{"formula": "In3BP3Sb", "sg": "Amm2, no. 38", "xc": "DFT-r2SCAN", "hole effective mass (harmonic mean over directions) [m₀]": 0.119}
{"formula": "wurtzite cadmium(II) oxide", "case": "ε_[1-100] = +1%, uniaxial", "xc": "DFT-PBEsol", "calculated energy gap [eV]": 0.00, "experiment": "unstrained CdO (Fm-3m): band gap 0.8 eV"}
{"formula": "B2BrI5", "sg": "Pm, no. 6", "case": "at 2 gigapascals", "xc": "PBEsol+D3(BJ)", "calculated min. direct gap [eV]": 2.037}
{"formula": "Cr4PdGaS8", "sg": "F-43m, no. 216", "xc": "DFT (LDA)", "calculated energy gap [eV]": 0.00}